Simulation summary

cubic LaCuO<sub>3</sub> | r²SCAN | atomic volume 11.3 Å^3/atom [lab value: LaCuO3 (P4/mmm): volume 11.59 Å³/atom (diffraction)]
ZrB8 [R-3m] | r²SCAN | atomic volume 8.1 Å^3/atom
Cu3VS3 [R3c] | r2SCAN+rVV10 | atomic volume 16.5 Å^3/atom
NbSbSe<sub>4</sub> [#15] | r2SCAN+rVV10 | atomic volume 25.7 Å^3/atom